Calculated properties

Within rev-vdW-DF2, H2AlBr5 (No. 1) (remark: doubtful) is found to have a hole mass (harmonic mean over directions) of 3.888 m_e. ordered NaHgTe0.5Se0.5 (No. 12) was studied in optB88-vdW (remark: doubtful: it includes the strain energy of another functional's geometry), where its energy of mixing from NaHgSe and NaHgTe in the C2/m structure equals 3.483 meV/atom. Within PBEsol, YIn4P5 (No. 119) (remark: doubtful: two programs disagree under PBEsol) is found to have a formation energy of -0.34 eV per atom. Within r2SCAN, wolframite-type ZnMoO4 (+3% uniaxial strain along [001], other dimensions held) (remark: without LO-TO splitting) is found to have a highest zone-center phonon of 866 cm⁻¹. Experiment gives unstrained ZnMoO4 (P2/c) a highest zone-centre phonon of 878 cm⁻¹ (powder, FT-Raman).